Calculated properties

According to r2SCAN+U, Mo2MnCaO8 (I-4m2, no. 119) (remark: has imaginary modes; without LO-TO splitting) has a highest-frequency Γ mode without LO–TO splitting of 974 cm⁻¹.
According to r2SCAN+U, Cr2ReO6 (P42/mnm) (remark: without LO-TO splitting) has a highest-frequency Γ mode without LO–TO splitting of 806 cm⁻¹.
At the r²SCAN level, Ca2P2Se6 (P21/c) (remark: without LO-TO splitting) shows a highest-frequency Γ mode without LO–TO splitting of 485 cm⁻¹.
At the r2SCAN+U level, AgVS2O8 (C2/m, no. 12) (remark: without LO-TO splitting) shows a highest-frequency Γ mode without LO–TO splitting of 1275 cm⁻¹.
According to r²SCAN, InScSeS (R3m, no. 160) (remark: without LO-TO splitting) has a highest-frequency Γ mode without LO–TO splitting of 298 cm⁻¹.
According to r2SCAN+rVV10, MgBaTe2 (Pnma, no. 62) (remark: without LO-TO splitting) has a highest-frequency Γ mode without LO–TO splitting of 282 cm⁻¹.
According to r2SCAN+U, Co2As2O5 (P-1) (remark: without LO-TO splitting) has a highest-frequency Γ mode without LO–TO splitting of 792 cm⁻¹.
According to r2SCAN+rVV10, CsSnI3 (P4/mbm) (remark: without LO-TO splitting) has a highest-frequency Γ mode without LO–TO splitting of 116 cm⁻¹.
According to r2SCAN+rVV10, PdNF (P-1, no. 2) (remark: without LO-TO splitting) has a highest-frequency Γ mode without LO–TO splitting of 2259 cm⁻¹.
At the r²SCAN level, Ni2EuAs2 (I4/mmm, no. 139) (remark: without LO-TO splitting) shows a highest-frequency Γ mode without LO–TO splitting of 239 cm⁻¹.
According to r²SCAN, TaNa5O5 (C2/c, no. 15) (remark: without LO-TO splitting) has a highest-frequency Γ mode without LO–TO splitting of 765 cm⁻¹.
At the r2SCAN+rVV10 level, AlSr2GeAs (P21/m, no. 11) (remark: without LO-TO splitting) shows a highest-frequency Γ mode without LO–TO splitting of 405 cm⁻¹.
According to r²SCAN, Au2O3 (Fdd2, no. 43) (remark: without LO-TO splitting) has a highest-frequency Γ mode without LO–TO splitting of 619 cm⁻¹.
At the r²SCAN level, ZnBeS2 (Pmc21) (remark: without LO-TO splitting) shows a highest-frequency Γ mode without LO–TO splitting of 575 cm⁻¹.
According to r²SCAN, ScCuOTe (P4/nmm, no. 129) (remark: without LO-TO splitting) has a highest-frequency Γ mode without LO–TO splitting of 519 cm⁻¹.
According to r²SCAN, Ag2Si2O5 (Pbcn, no. 60) (remark: has imaginary modes; without LO-TO splitting) has a highest-frequency Γ mode without LO–TO splitting of 1257 cm⁻¹.
According to r²SCAN, YMgCu4 (F-43m) (remark: without LO-TO splitting) has a highest-frequency Γ mode without LO–TO splitting of 256 cm⁻¹.
According to r2SCAN+rVV10, C6H18Cl4MnN2 (P21/c, no. 14) (remark: has imaginary modes; without LO-TO splitting) has a highest-frequency Γ mode without LO–TO splitting of 3267 cm⁻¹.
At the r2SCAN+U level, VMg6CaO8 (P4/mmm, no. 123) (remark: without LO-TO splitting) shows a highest-frequency Γ mode without LO–TO splitting of 641 cm⁻¹.
At the r2SCAN+rVV10 level, BaKPS4 (Pnma, no. 62) (remark: without LO-TO splitting) shows a highest-frequency Γ mode without LO–TO splitting of 585 cm⁻¹.
According to r²SCAN, monoclinic Lu2O3 (C2/m) (remark: without LO-TO splitting) has a highest-frequency Γ mode without LO–TO splitting of 641 cm⁻¹. When Lu2O3 (Ia-3) is measured, the highest zone-centre phonon is 612 cm⁻¹ (Raman).
According to r2SCAN+rVV10, IrS4 (P21/c, no. 14) (remark: without LO-TO splitting) has a highest-frequency Γ mode without LO–TO splitting of 501 cm⁻¹.
According to r2SCAN+rVV10, CuSr (P63/mmc, no. 194) (remark: without LO-TO splitting) has a highest-frequency Γ mode without LO–TO splitting of 180 cm⁻¹.
At the r²SCAN level, Bi2Ba2O5 (P4/mmm, no. 123) (remark: has imaginary modes; without LO-TO splitting) shows a highest-frequency Γ mode without LO–TO splitting of 597 cm⁻¹.